Calculated properties

| compound | symmetry | system | theory | remark | result | expt. |
|---|---|---|---|---|---|---|
| Pt8AgAu | P2/m, monoclinic | - | DFT (r2SCAN) | - | DOS within ~0.2 eV of E_F 1.299 states/eV per atom | - |
| gallium telluride | R-3m, rhombohedral | -0.75% uniaxial strain along [11-20] | HSE06+D3(BJ) | - | calculated electronic band gap 0.5 eV | unstrained GaTe (monoclinic layered, C2/m): band gap 1.66 eV (photoluminescence) |
| Y2Ir2In | Immm, orthorhombic | - | optB86b-vdW | - | DOS within ~0.2 eV of E_F 0.685 states/eV per atom | - |
| Ga5AsSb4 | Imm2 | - | PET-OMAD-S+D3(BJ) (machine-learned potential) | - | ΔH_f -0.1 eV/atom | - |
| Ca3Cu2O5 | Immm, orthorhombic | - | r2SCAN+rVV10 | - | V/N 12 Å^3/atom | - |
| PbHg5Se2Te4 | Cm, monoclinic | at 2 GPa | DFT (r2SCAN) | without LO-TO splitting | maximum zone-center phonon frequency (no LO-TO splitting) 186 cm^-1 | - |
| ordered ScGa0.5Al0.5 | Fm-3m, cubic | - | WC | - | DOS within ~0.2 eV of E_F 0.462 states/eV per atom | - |
| Ag2CdSnSeSTe2 | Cm | - | DFT (PBEsol) | - | lowest zone-center optical phonon frequency (negative if imaginary) 24.67 cm^-1 | - |
| ScSn2TaO6 | Amm2 | - | DFT (r2SCAN) | - | V/N 14 Å^3/atom | - |
| SnSi4Ge2C | Cm | -1.5% biaxial strain in the (001) plane | DFT (LDA) | doubtful | energy relative to the unstrained structure 3.860 meV/atom | - |
| LaSb2O4I | P4/mmm, tetragonal | - | MACE-MPA-0 (machine-learned potential) | - | elastic stiffness c44 13.42 GPa; Hill-averaged Poisson ratio 0.346; polycrystalline longitudinal elastic wave velocity v_l 4.182 km/s; v_t (polycrystal) 2.027 km/s; elastic-constant Debye temperature T_D 255.1 K | - |
| Pt7Cu | Fm-3m, cubic | - | EAM (force field) | - | V/N 14 Å^3/atom | volume 14.77 Å³/atom (diffraction) |